{"compound": "LuNbO₄ (lutetium orthoniobate)", "space_group": "P2/c", "method": "HSE06@PBE", "computed band-gap energy [eV]": 5.47}
{"compound": "Rb₂PbO₃", "space_group": "Pnma", "method": "SCAN", "computed smallest direct gap [eV]": 1.867}
{"compound": "CoPtSn₈", "space_group": "C222", "method": "DFT (r2SCAN)", "computed band-gap energy [eV]": 0.00}
{"compound": "As₂SSe₂", "space_group": "R3̄m", "system": "isolated sheet, layer count 1", "method": "PET-OMAD-S (machine-learned potential)", "remark": "doubtful: it includes the strain energy of another functional's geometry", "ΔEf [eV per atom]": -0.12}
{"compound": "V4WIr5", "space_group": "P4/mmm", "system": "(101) surface, 10.8 Å film", "method": "DFT-PBEsol", "remark": "doubtful: the cells may differ in a second way, such as a distortion that only some of them made, so their differences needn't come from the stated change", "DOS near EF (about ±0.2 eV) [states/eV per atom]": 0.960}
{"compound": "CsCuS", "space_group": "Cmcm", "system": "P substituting for S, 1 in 12", "method": "DFT (LDA)", "remark": "doubtful: it includes the strain energy of another functional's geometry", "substitution energy [eV]": 2.48}
{"compound": "Al₅NP₃As", "space_group": "Imm2", "method": "hybrid DFT (HSE06)", "remark": "doubtful: it includes the strain energy of another functional's geometry", "ΔEf [eV per atom]": -0.69}
{"compound": "Zn₄Se₃Te", "space_group": "Pmm2", "system": "antimony dopant on a tellurium site, 1 out of 4", "method": "r2SCAN+D3(BJ)", "substitution energy [eV]": 1.65}
{"compound": "Sc₂Ge₃S₃Te₃", "space_group": "R3m", "method": "r2SCAN+rVV10", "DOS near EF (about ±0.4 eV) [states/eV per atom]": 0.240}
{"compound": "La₄RuIr", "space_group": "Cmmm", "system": "(1 0 0) surface plane, slab thickness = 9.4 Å", "method": "DFT (r2SCAN)", "computed band-gap energy [eV]": 0.00}
{"compound": "Zr₃Ag", "space_group": "Pm3̄n", "system": "palladium dopant on a silver site, 12.5% Pd doping", "method": "PBEsol+DMFT", "largest long-lived d-shell local moment in the paramagnetic state [μ_B]": 0.017, "largest instantaneous d-shell magnetic moment [μ_B]": 0.832}
{"compound": "H₃SeBr", "space_group": "R3m", "method": "PBEsol+D3", "remark": "doubtful: it relaxed to a cell whose proportions differ from the given one's by over 8%", "atomic volume [Å^3/atom]": 14.8}
{"compound": "Ca₂Mg₄Zn", "system": "(0001)-oriented film, roughly 15 angstroms thick, using the ordered phase's crystallographic axes, outermost magnesium atoms replaced by lithium", "method": "DFT (LDA)", "E_vac − EF [eV]": 3.45}
{"compound": "Ba8Bi5Te", "space_group": "I-4", "system": "neutral Te-on-Bi antisite (site 2 of 2), 28-atom cell, from the pure elements", "method": "hybrid DFT (HSE06)", "remark": "doubtful: it includes the strain energy of another functional's geometry", "formation energy E_f [eV]": -2.34}
{"compound": "La₂RhGe", "space_group": "Amm2", "system": "neutral boron interstitial, 24-site supercell", "method": "vdW-DF3-opt2", "DOS near EF (about ±0.4 eV) [states/eV per atom]": 0.765}
{"compound": "Cd₂Zn₂Se₃Te", "space_group": "Pm", "system": "neutral tellurium-on-cadmium antisite (site 3 of 4), 32-site supercell", "method": "DFT-PBEsol", "remark": "doubtful", "total spin moment ms of the cell [μ_B]": 0.239, "maximum site-projected spin moment [μ_B]": 0.073}
{"compound": "GeBi₄Te₇", "space_group": "P3̄m1", "system": "nickel dopant on a bismuth site (site 2 of 2), 1 out of 12", "method": "r2SCAN+rVV10", "remark": "doubtful: the moment doesn't fit the electron count, so bands are partly filled on this k-mesh", "total spin moment ms of the cell [μ_B]": 1.128, "maximum site-projected spin moment [μ_B]": 1.018}
{"compound": "Cs₃HSe₂O₈", "space_group": "C2/m", "method": "hybrid DFT (HSE06)", "cell length a [Å]": 11.43, "b [Å]": 6.353, "c-axis lattice parameter [Å]": 8.838, "measured": "a = 10.901, b = 6.391, c = 8.448 Å (295 K, powder X-ray diffraction, on the paper's own axes)"}
{"compound": "awaruite (Ni₃Fe)", "system": "niobium dopant on an iron site, 1 out of 8", "method": "OFR2", "remark": "doubtful: it includes the strain energy of another functional's geometry", "substitution energy [eV]": -0.34}
{"compound": "Ta₄AlSi", "space_group": "P4/mcc", "system": "neutral boron interstitial, 24-site supercell", "method": "hybrid DFT (HSE06)", "DOS near EF (about ±0.4 eV) [states/eV per atom]": 0.421}
{"compound": "Sc3AuO6", "space_group": "P-1", "method": "DFT-PBEsol", "min. optical phonon freq. at Γ (imag. as negative) [cm⁻¹]": 125.6}
{"compound": "Sr2Pd5P2", "space_group": "P4/mmm", "system": "Ba substituting for Sr (16-fold site), 1 in 8", "method": "DFT (r2SCAN)", "substitution energy [eV]": 0.63}
{"compound": "CaSn₂S₅", "space_group": "Pmmn", "system": "isolated sheet, layer count 1", "method": "r2SCAN+D3(BJ)", "electron affinity [eV]": 4.79}
{"compound": "β-tellurium(VI) oxide", "system": "germanium dopant on a tellurium site, 1 out of 8", "method": "vdW-DF2", "computed largest energy gap near the Fermi level [eV]": 0.706, "computed energy gap between occupied and unoccupied states [eV]": 0.000, "measured": "undoped TeO3 (VF3-type rhombohedral (phase I, beta-TeO3), R-3c): band gap = 3.25 eV (powder)"}